monoclinic NiWO4 (space group #13) by PBEsol+SOC => highest spin magnetic moment among all atomic sites 1.540 μB, max. abs. orbital moment on a single atom 0.163 μB [lab value: ordered moment = 2.25 μB (single crystal, for Ni, single-crystal neutron diffraction)]
monoclinic Mn2P2O7 (space group #12), on the lattice of Co2P2O7 by r2SCAN meta-GGA => highest spin magnetic moment among all atomic sites 4.561 μB
monoclinic VSn2PtS8 (space group #10), -3.6% uniaxial strain along [100], other dimensions held by HSE06 hybrid DFT (remark: doubtful: the cells may be in different spin or electronic states, so their differences needn't come from the stated change) => highest spin magnetic moment among all atomic sites 1.106 μB
cubic Ba2UMnO6 (space group #225) by HSE06 hybrid DFT => highest spin magnetic moment among all atomic sites 4.043 μB
monoclinic Au4CoSn2S7 (space group #5) by ωB97X (remark: not the ground state) => highest spin magnetic moment among all atomic sites 2.572 μB
MnAl2 (space group P4/mmm), spins 120° spiral by r2SCAN meta-GGA (remark: doubtful) => highest spin magnetic moment among all atomic sites 2.067 μB, energy relative to the solution from a ferromagnetic initial guess 202.1 meV per Mn atom
trigonal BaAl2Mn2O8 (space group #147) by SCAN => highest spin magnetic moment among all atomic sites 2.530 μB
trigonal SrMnTeO6 (space group #149) by DD-RSH-CAM => highest spin magnetic moment among all atomic sites 3.265 μB